Crystal	Symmetry	Case	Theory	Remark	Result	expt.
WCu4	I4/m	-	r²SCAN	-	bulk resistivity × MFP, c direction 13.61 10⁻¹⁶ Ω m²	-
tetragonal Mg$_4$HgS$_5$	No. 119	-	HSE06	without LO-TO splitting	highest optical phonon frequency at Γ 405 cm^-1	-
orthorhombic PtRuMoTi	No. 40	-	SG4	-	mean density of states in a window of roughly ±0.2 eV centred on E$_F$ 0.973 states/eV per atom	-
hexagonal NiRu$_5$	No. 187	at a pressure of 20 GPa	PBEsol	-	average volume per atom 12 Å³ per atom	-
orthorhombic CsAsO$_3$	No. 59	-	HLE16	-	mean electronic dielectric constant ε$_∞$ 2.376; n$_∞$ (orientational average) 1.541	-
tetragonal InPdNi$_2$	No. 123	same cell size and shape as Ni$_2$AuIn	PBEsol	-	total magnetic moment per atom 0.1 μB/atom	-
tetragonal scheelite BiVO4	I41/a	-	PBEsol	without LO-TO splitting	highest optical phonon frequency at Γ 806 cm^-1	BiVO4 (monoclinic fergusonite-type (scheelite-derived), C2/c): highest zone-centre phonon 830 cm⁻¹ (single crystal, 300 K, Raman spectroscopy)
monoclinic PbBrI	No. 11	(100) plane strained biaxially by +2%, remaining dimensions unchanged	HSE06	-	computed minimum direct energy gap 3.227 eV	-
hexagonal Al$_3$Cu$_2$IrY$_3$	No. 189	-	PBEsol	-	K$_0$ 99 GPa	-
tetragonal ZnAgPO$_4$	No. 82	-	r²SCAN	doubtful	directionally averaged hole effective mass (harmonic mean) 1.901 mₑ	-
Cd2Zr3O8	C2/m	-	r2SCAN+D3(BJ)-ATM	doubtful: it includes the strain energy of another functional's geometry	formation energy per atom -2.9 eV/atom	-
γ′-AlNi$_3$	-	ε$_{biax}$ = +3.6% in the (110) plane	HSE06	-	frequency of the lowest Γ-point optical mode (negative values denote imaginary frequencies) 189.7 cm^-1	-
trigonal Cu$_2$ScLuO$_4$	No. 164	-	EV93	-	mean electronic dielectric constant ε$_∞$ 5.338; n$_∞$ (orientational average) 2.310; extraordinary minus ordinary refractive index -0.176	-
orthorhombic Hg$_4$Se$_3$Te	No. 25	-	PBE0-1/3	doubtful: the k-points may have missed a band edge, or a crossing of bands	computed energy gap 0.4 eV	-
rhombohedral Bi3AlTe6	R3m, no. 160	-	LDA	-	average volume per atom 31 Å³ per atom	-
BaNiIn	P-6m2	-	r²SCAN	-	average volume per atom 29 Å³ per atom	-